compound; space group; case; functional; remark; computed band gap [eV]; measured
Zn6SSe5; P3m1; -; HSEsol; -; 2.4; -
Ti4Si3Ge; P2/m; +2.4% biaxial strain in the (001) plane; r²SCAN; -; 0.0; -
AlBNAs; P-6m2; -; r²SCAN+D3(BJ)+SOC; -; 0.3; -
CuPt-ordered GaAlAs2; R3m; -; HSE06; -; 1.8; -
Ga3PAs2; P3m1; -; HSE03; -; 1.6; -
TiNbAlC; P-6m2; uniaxial [0001] strain of +3%, laterally clamped; PBEsol; -; 0.0; -
PbCdH4; P4/mmm; 6 GPa; LDA; -; 0.0; -
SnHf3O4H6; Fm-3m; 12 GPa; PBE0@PBE; -; 2.5; -
NaLiSbNbS6; R3; fixed NaLiPNbS6 cell; PBEsol; -; 0.6; -
In4PAs3; Amm2; -; B3PW91; -; 0.9; -
CsCl-type AgZn; -; [001], [110] shear strain component = +1.5%; LDA+SOC; -; 0.0; unstrained AgZn (phase not stated): band gap 0 eV (metallic, no gap)
rock-salt MgO; -; uniaxial [110] strain of +1.5%, laterally clamped; PBE; -; 4.3; unstrained MgO (Fm-3m): band gap 7.8 eV
La2ScInO6; P21/c; +2.4% biaxial strain in the (001) plane, other dimensions held; HSEsol; -; 5.5; -
Hf3ZrO8; P1; under biaxial strain of +0.5% in the (001) plane; PBE0@PBE; -; 6.8; -
Sb2Te3; R-3m; under biaxial strain of -2% in the (0001) plane; HSEsol; -; 0.0; unstrained Sb2Te3 (layered quintuple-layer structure, R-3m): band gap 0.2 eV (scanning tunneling spectroscopy)
CdZnS2; P-4m2; -; HSE06; -; 2.4; -
Al2AsSb; P-4m2; uniaxial strain ∥ [110]: +2%; HSE06; -; 1.4; -
Li2PtC2; P-3m1; -; PBEsol; -; 0.0; -
GeSi3C; Cm; -; GFN1-xTB (tight binding); -; 0.0; -
Li4Cd2HfGeS8; Pm; 0.5 GPa; HSE06; -; 3.6; -
NbV; Cmmm; under biaxial strain of -1.2% in the (010) plane; PBE; -; 0.0; -
Si2GeSn; P-4m2; uniaxial [001] strain of -3%, laterally clamped; HSE06@PBE; -; 0.6; -
Na2TaNbO6; R-3; -; HSE06@PBE; -; 4.2; -
high-temperature clinoenstatite (MgSiO3); -; under biaxial strain of +1% in the (010) plane; PBE; -; 4.5; unstrained MgSiO3 (enstatite, Pbca): band gap 8.8 eV (300 K, normal-incidence specular reflectance)
ScNiO3; R3; on the lattice of GaNiO3; PBEsol; doubtful: the cells may be in different spin or electronic states, so their differences needn't come from the stated change; 0.0; -
Cd2MgSeTe2; P3m1; -; HSE06; -; 1.3; -
SiGe; P3m1; -; r²SCAN; -; 0.7; Si0.5Ge0.5 (alloy, amorphous): optical gap 1.43 eV (film, hydrogenated a-Si,Ge:H, about 50 at.% Ge, magnetron sputtered, Tauc plot)
Pd2Te2SeS; P3m1; P3m1 order with 25% unlike pairs; LDA; -; 0.0; -
rock-salt CdTe; -; -4.5% equibiaxial strain in (001), other strain components zero; revPBE; -; 0.0; unstrained CdTe (phase not stated): band gap 1.5 eV (bulk crystal)
Pb2SSe; Imma; -; LDA; doubtful: the gap is so narrow that the bands may be crossed or inverted; 0.0; PbS0.5Se0.5 (alloy, Fm-3m): band gap 0.33 eV (300 K)
CoNiGeSi; P21; +3.6% uniaxial strain along [010], other dimensions held; PBE; -; 0.0; -
LuLa4Sc3Si4; C2/m; uniaxial [001] strain of +1%, laterally clamped; PBE; -; 0.0; -